Simulation summary

At the DFT-r2SCAN level, trigonal KLuSe2 (P-3m1, trigonal) (-1% biaxial strain in the (10-10) plane) shows an ε_s of 11.2.
At the OFR2 level, ZrHf3C4 (Pmmm) shows a calculated bandgap energy of 0.00 eV.
According to DFT-PBEsol, trigonal Hf3CN2 (P-3m1, trigonal) (remark: doubtful: two programs disagree under PBEsol) has a ΔH_f of -1.63 eV per atom.
At the OFR2 level, trigonal ordered Hf0.5Zr0.5O (P321, trigonal) shows a ΔH_f of -2.78 eV per atom.
According to DFT-HSE06, Rb2KAu3Bi2 (R-3m) (remark: without LO-TO splitting) has an ω_max(Γ) of 156 1/cm.
At the DFT-PBEsol level, cubic HfPtSi (F-43m, cubic) (at 10 GPa) shows a volume per atom of 17.4 A^3/atom. When HfPtSi (Pnma) at ambient pressure is measured, the volume is 15.91 Å³/atom (diffraction).
According to M06-SX, rhombohedral Gd3MoO6 (R-3, rhombohedral) (remark: doubtful) has a largest atomic spin magnetic moment of 6.888 μ_B.
According to GAM, pyrite-type magnesium peroxide (-1.5% biaxial strain in the (001) plane) has a calculated bandgap energy of 4.19 eV. Measurements on MgO2 (Pa-3) find an optical gap of 4.41 eV (nanostructure, UV-Vis absorption).
According to rVV10, Tl2O2ClI (Pmm2) has a volume per atom of 24.3 A^3/atom.
According to DFT-HSE06, Pb5S4Te (R-3m) (-2% biaxial strain in the (11-20) plane) (remark: without LO-TO splitting) has an ω_max(Γ) of 239 1/cm.
At the DFT-HSE06 level, VSnS2Se2 (P-3m1) shows a largest atomic spin magnetic moment of 1.387 μ_B.
According to optB88-vdW, tetragonal Ti2HfCN2 (I4/mmm, tetragonal) has an average DOS within approximately ±0.2 eV of the Fermi level of 0.387 states/eV per atom.